We ran HSE06+BSE on bromellite (BeO) (+2% biaxial strain in the (10-10) plane, other dimensions held) and found that its binding energy of the first direct exciton is 0.636 eV, its energy of the first bright exciton is 8.470 eV and its index of refraction at 589 nm (excitons included) is 1.797. Experimentally, unstrained BeO (bromellite (wurtzite type), P63mc) has a refractive index of 1.719 (at 589 nm). Experimentally, unstrained BeO (wurtzite, P63mc) has an exciton binding energy of 175 meV.

When rhombohedral ordered Ga$_{0.5}$Al$_{0.5}$Sb (R3m) (+2.4% biaxial strain in the (0001) plane) is calculated with MS0, the average volume per atom is 30 Å^3/atom.

When rhombohedral Ca$_{2}$Cu$_{3}$Sb (R-3m) (on the lattice of Ca2Pd3Sb) is calculated with TM, the DOS near E$_{F}$ (about ±0.2 eV) is 0.509 states/eV per atom.

When AgLi2LaP2 (P-3m1) (+1.5% uniaxial strain along [0001]) is calculated with r2SCAN, the average volume per atom is 18 Å^3/atom.

We ran r2SCAN on rhombohedral ordered In$_{0.6}$Ga$_{0.4}$As$_{0.8}$Sb$_{0.2}$ (R3m) (-1% biaxial strain in the (0001) plane) and found that its lowest zone-center optical phonon frequency (negative if imaginary) is 29.01 cm^-1.

When monoclinic ordered AgBTe$_{1.5}$Se$_{0.5}$ (C2) is calculated with r2SCAN, the ΔE$_{f}$ is 0.1 eV per atom.

We ran HSE06 on CsOsF6 (R-3m) (+1.2% shear strain between [1-100] and [11-20]) and found that its magnetization M is 0.4 Bohr magnetons per atom.

We ran r2SCAN on trigonal HfTi$_{2}$VN$_{4}$ (P3m1) and found that its average volume per atom is 10 Å^3/atom.

When orthorhombic ordered Mg$_{0.25}$Cd$_{0.75}$S$_{0.25}$Te$_{0.75}$ (Amm2) is calculated with PBEsol, the average volume per atom is 31 Å^3/atom.

When rhombohedral Sr$_{2}$FeAgO$_{6}$ (R-3) is calculated with PBEsol, the average volume per atom is 12 Å^3/atom.

We ran r2SCAN on GeSi8C (R3m) and found that its DOS near E$_{F}$ (about ±0.2 eV) is 0.042 states/eV per atom.

When cubic NbRh$_{3}$ (Pm-3m) (-3% biaxial strain in the (111) plane) is calculated with HISS (remark: without LO-TO splitting), the maximum zone-center phonon frequency (no LO-TO splitting) is 300 cm^-1.

We ran PET-OMat-S+D3(BJ) (machine-learned potential) on trigonal BaTiNb$_{2}$O$_{8}$ (P-3m1) and found that its average volume per atom is 17 Å^3/atom.

We ran PBEsol on Mo2CGe (R3m) and found that its average volume per atom is 13 Å^3/atom.

We ran r²SCAN+SOC on tetragonal Sr$_{4}$Zn (I4/m) and found that its DOS near E$_{F}$ (about ±0.2 eV) is 1.065 states/eV per atom.

When orthorhombic Ba$_{2}$Au$_{2}$In (Immm) is calculated with PBEsol, the longitudinal acoustic velocity (polycrystalline average) is 2.731 km s⁻¹, the v$_{t}$ (polycrystal) is 1.365 km s⁻¹ and the Debye temperature Θ$_{D}$ from the average sound velocity is 147.9 K.

When tetragonal MgAg$_{2}$SnS$_{4}$ (I-4) is calculated with PBEsol (remark: doubtful), the static dielectric constant ε$_{0}$ is 10.

When MgNb2Ir3 (P4/mmm) is calculated with PET-OMat-S (machine-learned potential), the lowest zone-center optical phonon frequency (negative if imaginary) is 68.99 cm^-1.

When Ti$_{2}$AlC MAX phase (P6$_{3}$/mmc) is calculated with HISS+SOC, the DOS near E$_{F}$ (about ±0.2 eV) is 0.230 states/eV per atom.

When monoclinic Mg$_{2}$GaAl$_{2}$ (P2/m) is calculated with HSE06, the calculated energy band gap is 0.0 eV.

We ran rVV10 on trigonal SnPtS$_{2}$Se$_{2}$ (P-3m1) (-1% biaxial strain in the (0001) plane) (remark: without LO-TO splitting) and found that its maximum zone-center phonon frequency (no LO-TO splitting) is 311 cm^-1.

When hexagonal ordered Ba$_{1.5}$Sr$_{1.5}$BPO$_{3}$ (P-6m2) is calculated with r2SCAN, the ΔE$_{f}$ is -2.5 eV per atom.

When pyroxene-type BiGaO$_{3}$ (-0.75% biaxial strain in the (010) plane) is calculated with B1WC, the calculated energy band gap is 3.1 eV.

We ran PBEsol on Y4FeRuNi2 (I4/mmm, tetragonal) (-2.25% biaxial strain in the (110) plane) (remark: without LO-TO splitting) and found that its maximum zone-center phonon frequency (no LO-TO splitting) is 230 cm^-1.

We ran RS-DDH on CsKBi2O4 (C2) and found that its calculated energy band gap is 4.1 eV.

We ran r2SCAN on orthorhombic ordered Ga$_{0.8}$Al$_{0.2}$P$_{0.6}$As$_{0.4}$ (Imm2) and found that its direction-averaged hole mass m$_{h}$ (harmonic mean) is 0.309 m0.

When monoclinic CuNbO$_{3}$ (C2/m) (-1% biaxial strain in the (001) plane) is calculated with r²SCAN+rVV10+SOC, the average volume per atom is 13 Å^3/atom. In experiments on unstrained CuNbO3 (C2/m), the volume is 13.54 Å³/atom (diffraction).

We ran PBEsol on tetragonal NaGaPbO$_{4}$ (I-4) and found that its lowest zone-center optical phonon frequency (negative if imaginary) is 133.0 cm^-1.

When monoclinic Rb$_{2}$BaThTe$_{4}$ (P2/m) is calculated with PET-OMat-S+D3(BJ) (machine-learned potential), the average volume per atom is 42 Å^3/atom.

We ran PBEsol on tetragonal YNi$_{2}$GeAs (I4mm) and found that its lowest zone-center optical phonon frequency (negative if imaginary) is 78.95 cm^-1.

We ran PBEsol on MoIr5 (Cmmm) (at 4 GPa) and found that its DOS near E$_{F}$ (about ±0.2 eV) is 0.719 states/eV per atom.

When cubic MgHfIrAl (F-43m) is calculated with HSE06, the cell length a is 6.369 Å, the calculated density is 10.85 g cm⁻³ and the mean distance to the closest neighbouring atom is 2.758 Å.